{"compound": "ordered PtSTe0.75Se0.25", "system": "two-dimensional crystal", "method": "GLLB-SC", "theoretical band gap [eV]": 1.50}
{"compound": "rock-salt SrTe", "space_group": "Fm-3m", "method": "r2SCAN+D3(BJ)", "theoretical band gap [eV]": 2.12, "lab value": "smallest direct gap = 3.6 eV (optical spectroscopy)"}
{"compound": "iron selenide FeSe", "system": "two-dimensional crystal", "method": "PBEsol", "theoretical band gap [eV]": 0.00}
{"compound": "CsCl-type CsBr", "space_group": "Pm-3m", "method": "HSE06@PBE", "theoretical band gap [eV]": 5.34, "lab value": "band gap = 7.3 eV"}
{"compound": "cadmium telluride CdTe", "method": "revPBE+D3(BJ)", "theoretical band gap [eV]": 0.72, "lab value": "band gap = 1.5 eV (sphalerite, at Γ)"}
{"compound": "Al2In3BN6", "space_group": "P31m", "method": "TPSS", "theoretical band gap [eV]": 0.68}
{"compound": "BiSnSbTe4", "space_group": "R3m", "method": "TPSS", "theoretical band gap [eV]": 0.29}
{"compound": "Ta3CN2 (010)", "space_group": "Amm2", "system": "4.5 Å thick film", "method": "r2SCAN", "theoretical band gap [eV]": 0.00}
{"compound": "willemite-II Si3N4", "space_group": "I-43d", "method": "WC", "theoretical band gap [eV]": 3.91, "lab value": "Si3N4 (c (cubic), Fd-3m): band gap = 4.8 eV"}
{"compound": "ordered In0.5Ga0.25Al0.25P (010)", "space_group": "Cm", "system": "4.0 Å thick film", "method": "PBEsol", "theoretical band gap [eV]": 1.84, "lab value": "bulk In0.5Ga0.25Al0.25P (alloy, F-43m): band gap = 2.25 eV (disordered alloy, at direct-indirect crossover composition)"}
{"compound": "HfGeTe4", "space_group": "Cmc2_1", "method": "PBE0@PBE", "theoretical band gap [eV]": 1.51, "lab value": "optical gap = 0.6 eV (assuming an indirect gap, at room temperature, from a Tauc plot of absorption)"}
{"compound": "GeTiO4 (100)", "space_group": "Cmmm", "system": "6.5 Å thick film", "method": "PBE", "theoretical band gap [eV]": 2.43}
{"compound": "ordered Hf0.2Zr0.8Se2", "space_group": "R-3m", "method": "PBEsol", "theoretical band gap [eV]": 0.00}
{"compound": "In2O3", "space_group": "C2/m", "method": "PBE+D4", "theoretical band gap [eV]": 1.01, "lab value": "In2O3 (cubic bixbyite, Ia-3): band gap = 2.9 eV (indirect)"}
{"compound": "Ta2NiS5", "space_group": "Cmcm", "method": "PBE+D3(BJ)", "theoretical band gap [eV]": 0.00, "lab value": "band gap = 0.3 eV (single crystal, 15 K, electronic Raman scattering)"}
{"compound": "α-MoB2", "method": "RPBE", "theoretical band gap [eV]": 0.00, "lab value": "band gap = 0 eV (hexagonal, metallic, no gap)"}
{"compound": "chalcopyrite CuGaSe2", "space_group": "I-42d", "system": "(110) surface, 6.0 Å film", "method": "LDA", "theoretical band gap [eV]": 0.76, "lab value": "bulk CuGaSe2 (chalcopyrite, I-42d): band gap = 1.73 eV (low temperature)"}
{"compound": "yttrium scandium nitride YSc2N3", "system": "(110)-oriented film, ≈9-Å-thick layer, film plane {100} in the underlying cubic frame, outermost Y exchanged for Al", "method": "PBEsol", "theoretical band gap [eV]": 0.22}
{"compound": "intermetallic CuAl (110)", "space_group": "P4/mmm", "system": "10.3 Å thick film", "method": "PBE", "theoretical band gap [eV]": 0.00, "lab value": "bulk CuAl (body-centered orthorhombic): band gap = 0 eV (metallic, no gap)"}
{"compound": "Hg2SeTe", "space_group": "R3m", "system": "(11-20) surface, 9.1 Å film", "method": "HSE03", "theoretical band gap [eV]": 1.13}
{"compound": "WMoTe4", "space_group": "Cm", "system": "sheet, 3 layers", "method": "vdW-DF2", "theoretical band gap [eV]": 0.87}
{"compound": "intermetallic YIn3", "system": "(111)-oriented film, with a thickness of about 10 Å", "method": "r2SCAN+rVV10", "theoretical band gap [eV]": 0.00}
{"compound": "lead fluoride PbF2", "space_group": "P2_12_12_1", "system": "(001) slab, 16.1 Å thick film", "method": "PBEsol", "theoretical band gap [eV]": 4.02, "lab value": "bulk PbF2 (phase not stated): band gap = 5.8 eV (300 K)"}
{"compound": "bcc In (111)", "system": "6.4 Å thick film", "method": "LDA", "theoretical band gap [eV]": 0.00, "lab value": "bulk In (I4/mmm): band gap = 0 eV (a metal, no gap)"}